DFT results

With GGA-PBEsol, we obtain for monoclinic Zn2PbSeS3 [Cm] a frequency of the lowest Γ-point optical mode (negative values denote imaginary frequencies) of 70.35 cm⁻¹. With r²SCAN+rVV10, we obtain for scheelite strontium tungsten oxide [I4_1/a] a formation enthalpy of -2.92 eV per atom. In the lab, SrWO4 (I41/a) shows a formation enthalpy of -1639 kJ/mol (298 K, Barin's thermochemical tables). With MACE-MPA-0 (machine-learned potential), we obtain for rhombohedral ordered Ga0.75Al0.25P0.25As0.75 [R3m] (remark: without LO-TO splitting) a highest optical phonon frequency at Γ of 346 cm⁻¹. With GGA-PBEsol, we obtain for wurtzite magnesium telluride (at 2 GPa) a mean atomic volume of 31.8 Å³ per atom. When MgTe (P63mc) at ambient pressure is measured, the volume is 33.00 Å³/atom (diffraction). Calculations on trigonal ordered Ge0.75Si0.25 [P3m1] (+1% biaxial strain in the (0001) plane) with PET-OMat-S (machine-learned potential) yield a mean atomic volume of 23.3 Å³ per atom. Calculations on hexagonal NaZnP [P-6m2] with PET-OMAD-S (machine-learned potential) yield a formation enthalpy of -0.38 eV per atom. With rVV10, we obtain for orthorhombic HfIrCu [Cmcm] (-0.75% biaxial strain in the (010) plane) an electronic density of states near the Fermi level (within about 0.2 eV) of 0.542 states/eV per atom. Calculations on monoclinic NaGaSe2O8 [C2/m] (on the lattice of AgGaSe2O8) with r2SCAN meta-GGA (remark: without LO-TO splitting) yield a highest optical phonon frequency at Γ of 987 cm⁻¹. With GGA-PBEsol, we obtain for tetragonal Cu2ScAlS4 [I-42m] a GH of 16.63 GPa, a Hill Young's modulus EH of 46.84 GPa, an elastic tensor component C11 of 103.9 GPa, an elastic tensor component C12 of 91.23 GPa and an elastic tensor component C13 of 72.45 GPa. Calculations on triclinic CaLaZnNbO6 [P1] with GGA-PBEsol (remark: without LO-TO splitting) yield a highest optical phonon frequency at Γ of 755 cm⁻¹. With Stillinger-Weber (force field), we obtain for hexagonal zinc(II) sulfide (-2.4% uniaxial strain along [11-20]) a ΔE vs. the undeformed cell of 2.914 meV per atom and a uniaxial normal stress (compression negative) of -2.246 GPa. Calculations on trigonal TiCo5S6 [P-31m] with GGA-PBEsol yield a K0 of 177 GPa.